Calculated properties

When Ge5Si2C (P3m1) (-1% biaxial strain in the (0001) plane) is calculated with DFT-LDA, the length of lattice vector a is 3.718 Å, the c-axis lattice parameter is 12.41 Å, the crystallographic density D_x is 4.823 g/cm³, the mean nearest-neighbour distance is 2.206 Å, the distance from germanium to the closest atom in its first coordination shell is 2.221 Å and the largest Ge–ligand distance in the first coordination shell is 2.440 Å. When ditantalum silicide (No. 140) (using the Ta2Co cell parameters) is calculated with GGA-PBE, the D(E) averaged from about 0.2 eV below to about 0.2 eV above E_F is 0.549 states/eV per atom. We ran DFT-LDA on Fe3CoTe4 (No. 115) (biaxially strained by +3% in the (001) plane, cell otherwise fixed) (remark: doubtful) and found that its D(E) averaged from about 0.2 eV below to about 0.2 eV above E_F is 0.640 states/eV per atom, its spin polarization near the Fermi level is 6.18 % and its maximum spin magnetic moment on a single atom is 2.595 μB. We ran PET-MAD-S 1.6 (machine-learned potential) on Ni2SSe (No. 187) (external pressure of 1.5 GPa) and found that its volume per atom is 14.0 Å³ per atom. When hcp Ni (P63/mmc) is calculated with ADP (force field), the min. optical phonon freq. at Γ (imag. as negative) is 142.7 cm^-1. When Sr2PbSnO6 (No. 225) is calculated with MACE-MPA-0 (machine-learned potential) (remark: without LO-TO splitting), the ω_max(Γ) is 746 cm^-1. In experiments on AgGaSe2 (I-42d), the C11 is 80.1 GPa (inelastic neutron scattering), the C12 is 51.6 GPa (inelastic neutron scattering), the C13 is 52.6 GPa (inelastic neutron scattering) and the C33 is 70.7 GPa (inelastic neutron scattering). When chalcopyrite silver gallium diselenide is calculated with MACE-MPA-0 (machine-learned potential), the Voigt–Reuss–Hill shear modulus is 15.76 GPa, the Hill-averaged Young's modulus is 42.46 GPa, the C11 is 63.93 GPa, the C12 is 42.49 GPa, the C13 is 38.69 GPa and the C33 is 52.48 GPa. We ran GGA-PBE on PtCoNi2Ge2Si2 (Pm) and found that its D(E) averaged from about 0.2 eV below to about 0.2 eV above E_F is 0.309 states/eV per atom.